{"formula": "YNbN2O", "sg": "#26", "xc": "r²SCAN", "volume [Å³ per atom]": 13.0}
{"formula": "manganese disulfide", "sg": "#166", "xc": "rVV10", "volume [Å³ per atom]": 19.8, "measured": "MnS2 (Pa-3): volume = 18.76 Å³/atom (diffraction)"}
{"formula": "rubidium hexafluoroscandate", "sg": "#225", "xc": "LDA", "volume [Å³ per atom]": 18.5}
{"formula": "VMnCo2", "sg": "Fm-3m", "xc": "r²SCAN", "volume [Å³ per atom]": 11.9}
{"formula": "Pb4SSe3", "sg": "#12", "xc": "LDA", "volume [Å³ per atom]": 26.4}
{"formula": "Y2Pd6Sb3", "sg": "#189", "xc": "r²SCAN+SOC", "volume [Å³ per atom]": 20.6}
{"formula": "InGaTe2", "sg": "#164", "xc": "HSE06+D3", "volume [Å³ per atom]": 33.7}
{"formula": "Ba4PdCuZn2", "sg": "P-6m2", "xc": "GGA-PBEsol", "volume [Å³ per atom]": 35.5}
{"formula": "fergusonite LuNbO4", "sg": "C2/c", "xc": "GGA-PBEsol", "volume [Å³ per atom]": 11.7}
{"formula": "SrLaO4", "sg": "#8", "xc": "r²SCAN+D3(BJ)-ATM", "volume [Å³ per atom]": 16.0}
{"formula": "MgZnGe4O10", "sg": "#5", "xc": "N12", "volume [Å³ per atom]": 11.1}
{"formula": "Mo6NiRh", "sg": "#200", "xc": "OFR2", "volume [Å³ per atom]": 14.6}
{"formula": "Bi6Sb3AsSe4", "sg": "#1", "xc": "r²SCAN", "volume [Å³ per atom]": 31.7}
{"formula": "BaSrLa2Cu2S6", "sg": "#38", "xc": "r²SCAN", "volume [Å³ per atom]": 24.5}
{"formula": "TiNb2Mo6", "sg": "#2", "xc": "GGA-PBEsol", "volume [Å³ per atom]": 15.7}
{"formula": "α-cobalt", "sg": "#194", "xc": "r²SCAN", "volume [Å³ per atom]": 10.6, "measured": "volume = 11.07 Å³/atom (diffraction)"}